pyroxene-type GaBiO3 was studied in r2SCAN+rVV10, where its calculated band gap equals 2.35 eV.

ScGeF7 (Imma) was studied in r2SCAN+rVV10, where its energy of formation equals -3.35 eV/atom.

Within PET-MAD, harmonic, on a structure that the potential relaxed and DFT didn't, MgLiCsH4 (R3m) is found to have a lowest optical phonon at Γ (negative if imaginary) by a learned potential of 50 cm⁻¹, a highest phonon at Γ without the LO shift by a learned potential of 1360 cm⁻¹, a lowest phonon among the waves that double the cell (negative if imaginary) by a learned potential of 27 cm⁻¹, a most imaginary phonon (negative, or 0 if there is none) by a learned potential of 0 cm⁻¹, a top of the phonon spectrum by a learned potential of 1360 cm⁻¹ and a mean phonon frequency by a learned potential of 578 cm⁻¹.

PdYGe (Imm2) was studied in r2SCAN, where its volume equals 19.4 Å³/atom.

The (100) surface of Co2Pd4P (P4/mmm) was studied in r2SCAN, where its surface energy equals 1.59 J/m2.

V7Mg9O16 (C2/m) was studied in r2SCAN+U, where its bulk modulus equals 174 GPa.

Within r2SCAN+U, InNiLa2O6 (P-1) (remark: the magnetic order is undecided) is found to have a largest atomic moment of 1.16 μB, a magnetisation of 0.09 T and a lead of parallel spins over the best other order of 0.0 meV per magnetic atom.

Within r2SCAN+rVV10, MoWZrO7 (Cm) is found to have a volume of 13.6 Å³/atom.

Within r2SCAN, W3SiN5 (P312) is found to have a volume of 10.5 Å³/atom.

Within HSE06, PtCaH6 (F-43m) is found to have a calculated band gap of 4.31 eV.

BaTm2O4 (Pnma) was studied in r2SCAN, where its volume equals 14.9 Å³/atom.

Within r2SCAN, MgB8H6 (C2/m) is found to have a net moment of 0.00 μB/atom.

Within r2SCAN+rVV10, MgNiFeSnSe4 (Pmmn) is found to have a largest atomic moment of 3.14 μB, a magnetisation of 0.00 T, a size of the spin polarisation at Fermi level of 0.00 % and a lead of parallel spins over the best other order of -187 meV per magnetic atom.

In experiments on NiS (R3m), the volume is 13.96 Å³/atom (diffraction). Within r2SCAN+rVV10, β-NiS is found to have a volume of 13.4 Å³/atom.

Within r2SCAN, SnCrCuSe4 (Imma) is found to have a net moment of 0.00 μB/atom.

Nb6C (P-3m1) was studied in r2SCAN, where its density equals 8.01 g/cm³, its energy above competing phases equals 273 meV/atom, its cohesive energy equals 6.58 eV/atom and its states at Fermi level equals 1.16 per eV per atom.

Within r2SCAN, the (116) surface of MnIrAl (I4/mmm) is found to have a surface energy of 1.85 J/m2.

Ge5C2F2 (P-3m1) was studied in r2SCAN+rVV10, where its volume equals 17.9 Å³/atom.

AlMn3LaN4 (C2/m) was studied in r2SCAN, where its largest atomic moment equals 3.44 μB, its magnetisation equals 0.00 T, its size of the spin polarisation at Fermi level equals 0.00 % and its lead of parallel spins over the best other order equals -343 meV per magnetic atom.

Na2CoO3 (Cmc21) was studied in r2SCAN+U, where its shear modulus equals 23 GPa and its Young's modulus equals 60 GPa.

Within r2SCAN+rVV10, Zr2WO7 (P21) is found to have a net moment of 0.00 μB/atom.

CaFe8As24 (Pm-3) was studied in r2SCAN (remark: the magnetic order is undecided), where its net moment equals 0.00 μB/atom.

In2NbO3 (P-1) was studied in r2SCAN, where its net moment equals 0.00 μB/atom.

Bi2PN (P-62m) was studied in r2SCAN+rVV10, where its net moment equals 0.00 μB/atom.